Calculated properties

| Formula | Space group | Case | Functional | Remark | Volume [Å3/atom] | observed |
|---|---|---|---|---|---|---|
| CsRbC2N2 | Pmm2 | - | r²SCAN+D4 | - | 28.9 | - |
| CoPt3Si8 | Cmmm | - | SOGGA | - | 14.8 | - |
| Ti2WNi | Fm-3m | uniaxial strain ε = +1% along [001] | HSE06 hybrid DFT | - | 14.5 | - |
| HF | Cmc21 | at 1 GPa | r²SCAN+D4 | - | 7.9 | - |
| B4P2NSb | P-4m2 | - | HISS | - | 11.3 | - |
| CsPbBr3 | R-3c | +1.5% biaxial strain in the (0001) plane | ωB97X | - | 42.0 | unstrained CsPbBr3 (Pnma): volume = 39.66 Å³/atom (293 K, diffraction) |
| TiCuZnAl | Pmmm | - | HSE06 hybrid DFT | doubtful: it relaxed to a cell whose proportions differ from the given one's by over 8% | 14.5 | - |
| calcium metavanadate (CaV2O6) | C2/m | - | AM05+U | - | 15.6 | - |